Computed values

compound & symmetry & functional & result & measured \\
\hline
CaYMn4Ge4 & P4/mmm & r2SCAN & modulus of rigidity 49.8 GPa; elastic modulus (E) 122 GPa; lateral contraction ratio ν 0.23; theoretical density 5.74 g/cm^3; B 74.5 GPa; Ranganathan–Ostoja-Starzewski anisotropy index 0.04 & - \\
MnCo3N & Pm-3m & r2SCAN & elastic stiffness constant C$_{11}$ 412 GPa; elastic stiffness constant C$_{12}$ 122 GPa; elastic stiffness constant C$_{44}$ 107 GPa & - \\
Ta$_{4}$W$_{3}$ intermetallic & Cm & r2SCAN & bare intraband plasma frequency ħω_p 6.22 eV; smallest eigenvalue of the unscreened plasma frequency tensor 5.25 eV; energy of the lowest plasmon mode 23.73 eV; fraction of incident sunlight absorbed by an opaque specimen 36 %; VLT (10 nm film) 22 %; width of the hyperbolic frequency range 0.00 eV & - \\
NiPt intermetallic & Pmmn & r2SCAN & local magnetic moment on Ni 0.98 μB; local magnetic moment on Pt 0.38 μB & Ni0.5Pt0.5 (alloy, Fm-3m): ordered moment = 0.28 μB (for Ni, magnetic diffuse neutron scattering), ordered moment = 0.17 μB (for Pt, magnetic diffuse neutron scattering) \\
molybdenum iron carbide (Mo$_{3}$Fe$_{3}$C) & Fd-3m & r2SCAN & formation enthalpy 0.00 eV atom⁻¹ & - \\
potassium actinium plutonium sulfide (K$_{4}$Ac$_{3}$PuS$_{8}$) & R-3m & r²SCAN+rVV10 & energy separation to the next valence band of the same spin 0.11 eV; absolute VBM↑–VBM↓ separation 1.49 eV & - \\
manganese iron iridium phosphide (Mn$_{2}$FeIrP$_{2}$) & Pmc2$_{1}$ & r2SCAN & mean atoms-in-molecules (AIM) basin volume for Mn 10.4 Å^3; mean atoms-in-molecules (AIM) basin volume for Fe 10.5 Å^3; mean atoms-in-molecules (AIM) basin volume for Ir 17.3 Å^3; mean atoms-in-molecules (AIM) basin volume for P 14.3 Å^3 & - \\
BaAuZn$_{2}$Al intermetallic & Imm2 & r2SCAN & reflectance at 450 nm 58 %; reflectance at 550 nm 64 %; reflectance at 633 nm 63 %; reflectance at 650 nm 64 % & - \\
Co1 Ga2 O6 Te1 & C2/c & r²SCAN+U & hole band mass in a direction inclined at 4° to [001] 4.5 m₀; effective mass of holes at 4° to the bc-plane normal 7.4 m₀; hole eff. mass (b direction) 17 m₀ & - \\
RhPdBi$_{6}$ intermetallic & C2/m & r²SCAN+rVV10 & formation enthalpy -0.14 eV atom⁻¹ & - \\
Al2 As2 O7 Rb2 & P-3m1 & r2SCAN & in-plane electron effective mass m*$_{ab}$ 1.1 m₀; effective electron mass in the c direction 0.92 m₀ & - \\
BaPd & P63/mmc & r2SCAN & Bader partial charge averaged over Ba sites 1.12 e; Bader partial charge averaged over Pd sites -1.12 e & - \\